Calculated properties

Calculations on Au2CuSbSe4 in I-42m (P = 1 GPa) with r²SCAN yield a ΔV/V of -1.524 %.
Calculations on Cs2NaLiZn2O4 in Cm with r²SCAN yield a conduction-band effective mass of 0.34 m_0.
With B3LYP+SOC, we obtain for CdO in R3m (-1% uniaxial strain parallel to [0001]) a computed E_g^dir of 1.358 eV, a ΔE vs. the undeformed cell of 0.423 meV per atom and an axial stress under uniaxial loading (tensile positive) of -0.804 GPa. In the lab, unstrained CdO (Fm-3m) shows a smallest direct gap of 2.3 eV (approximate).
Calculations on LiLuC2O6 in R-3 with r2SCAN+D3(BJ)-ATM yield an orientationally averaged electronic relative permittivity ε_r,∞ of 2.899, a directionally averaged long-wavelength refractive index of 1.703 and a birefringence n_∥ − n_⊥ relative to the optic axis of -0.215.
Calculations on chalcopyrite MgSiAs2 in I-42d (-1% biaxial strain in the (110) plane) with GGA-PBEsol yield a frequency of the lowest Γ-point optical mode (negative values denote imaginary frequencies) of 68.45 cm⁻¹, a Tr(κ_L)/3 at 300 K of 10.46 W/m·K, a phonon thermal conductivity perpendicular to the c-axis at 300 K of 10.78 W/m·K, a κ_L along the c axis at 300 K of 9.834 W/m·K and a mean κ_lat of the monoisotopic crystal at T = 300 K of 10.57 W/m·K.
Calculations on Al3Pb in Pm-3m with PET-OMAD-S (machine-learned potential) yield a maximum zone-centre phonon frequency ω_max of the modelled cell of 188.4 cm⁻¹.
Calculations on TaIrSi in F-43m (-4.5% uniaxial strain parallel to [111]) with PET-MAD-S 1.6 (machine-learned potential) (remark: without LO-TO splitting) yield a highest Γ-point phonon frequency of 337 cm⁻¹.
With LDA, we obtain for TiNbAl2 in Fm-3m an E_form of -0.15 eV per atom.
Calculations on Sr3STe2 in I4/mmm with HSE yield a computed E_g^dir of 2.549 eV.
With GGA-PBEsol, we obtain for LiCdSb in F-43m a frequency of the lowest Γ-point optical mode (negative values denote imaginary frequencies) of 131.3 cm⁻¹, a Tr(κ_L)/3 at 300 K of 4.011 W/m·K and a mean κ_lat of the monoisotopic crystal at T = 300 K of 4.058 W/m·K. When it is measured, the thermal conductivity is 3.2 W/(m K) (polycrystal, 303 K, less the electrons' part, laser flash).
Calculations on HfPtNi2 in P4/mmm (on the lattice of HfPtPd2) with HSE12s yield a total magnetic moment per atom of 0.02 μ_B/atom.
With r²SCAN, we obtain for Mg2SiO4 in Fd-3m (remark: without LO-TO splitting) a highest Γ-point phonon frequency of 835 cm⁻¹. Experimentally, it has a highest zone-centre phonon of 837 cm⁻¹ (spinel, powder, micro-Raman).
With GGA-PBEsol, we obtain for Na3TaSeS3 in Cm an orientationally averaged electronic relative permittivity ε_r,∞ of 3.600 and a directionally averaged long-wavelength refractive index of 1.897.
Calculations on Sc3GaN in P6_3/mmc with r2SCAN+D3(BJ) yield an average volume per atom of 16.9 Å³/atom.
With optB88-vdW, we obtain for ordered Ge0.75Si0.25C in Pm a computed bandgap of 0.00 eV.
Calculations on Al2Sn2Se3S in Fmm2 with HISS yield an average volume per atom of 25.7 Å³/atom.